Formula  Symmetry  Functional  Result  lab value
gallium sesquioxide (Ga2O3)  Cmc21  r2SCAN meta-GGA  m_e* along c 0.33 m_0; electron effective mass m_e* along the a direction 0.37 m_0; b-axis electron effective mass 0.37 m_0  Ga2O3 (beta, monoclinic, C2/m): electron mass 0.28 m_e; Ga2O3 (β, C2/m): electron mass 0.28 m_e
CaYAg10  Pmmm  r2SCAN meta-GGA  atomic volume 20.5 Å^3/atom  -
2H-barium cobaltate  P63/mmc  r2SCAN+U  per-atom electron population of the occupied Ba(5p) states 5.9; barycentre of the filled part of the Ba 5p band referenced to the valence band edge E_v -10.97 eV; per-atom electron population of the occupied Co(3d) states 6.9; barycentre of the filled part of the Co 3d band referenced to the valence band edge E_v -3.80 eV; per-atom electron population of the occupied O(2p) states 5.0; barycentre of the filled part of the O 2p band referenced to the valence band edge E_v -2.66 eV  -
silver platinum gold fluoride (AgPtAuF6)  P-31c  r2SCAN meta-GGA  effective hole mass parallel to the ab plane 3.3 m_0; m*_h,∥c 2.4 m_0  -
Ba-Cu-Sn compound BaCuSn2  Cmcm  r2SCAN meta-GGA  per-atom electron population of the occupied Sn(5p) states 3.2; tin 5p band centre (filled states only, Fermi level at zero) -2.89 eV  -
C15H13ClO5  P-1  r2SCAN+rVV10 shifted to the HSE06 gap  refractive index nearly perpendicular to (100) at a wavelength of 589 nm 1.56; refractive index at 589 nm in a direction 24° from the b axis 1.92; 589 nm refractive index for polarization 33° off the c-axis 2.17  -
Rh-Pd-Cu compound RhPdCu3  Cm  r2SCAN meta-GGA  mean Bader atomic volume of rhodium 14.8 Å³; mean Bader atomic volume of palladium 15.1 Å³; mean Bader atomic volume of copper 11.3 Å³  -
Ru-Rh-Pt compound Ru4RhPt4  I4/mmm  r2SCAN meta-GGA  average partial charge on ruthenium by Bader partitioning 0.30 e; average partial charge on rhodium by Bader partitioning 0.09 e; average partial charge on platinum by Bader partitioning -0.33 e  -
thallium gallium iodide (TlGa3I4)  Cmmm  r2SCAN+rVV10  atomic volume 36.3 Å^3/atom  -
Cr2Se9  C2/c  r2SCAN+rVV10 shifted to the HSE06 gap  theoretical E_onset − E_g 0.06 eV; energy at which direct absorption first reaches 10 per micrometre 1.96 eV; 589 nm absorption coefficient due to k-conserving transitions 15 per μm; photovoltaic efficiency limit of a 0.5 μm film from direct optical transitions 31.2 %  -
Sr-Pt-In compound SrPtIn  P-62m  r2SCAN meta-GGA  interband contribution to ε_2 at 3 eV 10; interband contribution to ε_2 at 5 eV 4.8  -
strontium nickel silicide (Sr3Ni2Si3)  Cmcm  r2SCAN meta-GGA  principal component of the electric field gradient at the nickel site -2.45 ×10²¹ V/m²; η of the EFG at Ni 0.65; size of the Ni NMR quadrupolar coupling C_Q 9.61 MHz; highest NQR transition frequency for Ni 5.13 MHz  -
LuAuSn  F-43m  HSE06 hybrid DFT  theoretical band gap E_g 0.13 eV  -
sodium thallium lanthanum bromide (Na2TlLaBr6)  R3  r2SCAN+rVV10  theoretical smallest valence-to-conduction band separation at the same k-point 3.78 eV; theoretical band gap with SOC 3.66 eV  -
K3OCl  Pnma  HSE06 hybrid DFT  theoretical band gap E_g 2.42 eV  -
Nb-Pd-Au compound NbPd2Au  Pmmn  r2SCAN meta-GGA  absorption cross section per particle volume (C_abs/V) for a small sphere immersed in water, 400 to 700 nm 10 μm²/μm³; absorption cross section per particle volume (C_abs/V) for a small sphere immersed in water, 700 to 1350 nm 3.0 μm²/μm³  -
gadolinium iodide (GdI)  R-3m  r2SCAN+rVV10  Re ε_r at 633 nm wavelength 7.7; imaginary part of the relative permittivity at 633 nm 5.1  -
HfPt  Pnma  r2SCAN meta-GGA  N(E_F) with SOC 0.55 per eV per atom; cohesive energy per atom with spin-orbit coupling (SOC) 6.79 eV per atom  -
Pt-Cu-Al compound Pt3CuAl  Cmcm  r2SCAN meta-GGA  orbital-resolved DOS at E_F for Pt 5d (eV⁻¹ per Pt atom) 0.37; orbital-resolved DOS at E_F for Cu 3d (eV⁻¹ per Cu atom) 0.20; orbital-resolved DOS at E_F for Al 3p (eV⁻¹ per Al atom) 0.20  -
MgMn5O7F  R3m  r2SCAN+U  K_0 144 GPa  -
BiSbTe3  P2/m  r2SCAN+rVV10  b-axis electron effective mass 0.13 m_0; electron effective mass at 4° from the a axis 0.14 m_0; electron mass 4° off the ab-plane normal 0.49 m_0  -
calcium cobalt scandium oxide (Ca12Co7ScO24)  C2  r2SCAN+U shifted to the HSE06 gap  589 nm refractive index for polarization 35° off the c-axis 2.35; refractive index for 589 nm light polarised parallel to the b-axis 2.47; index of refraction at 38° to the a-axis for a wavelength of 589 nm 2.78  -
Zr2AsPS2  Imm2  HSE06 hybrid DFT  theoretical band gap E_g 0.00 eV  -
SnP2O6F2  P-3  r2SCAN+rVV10  CBM effective mass 0.75 m_0  -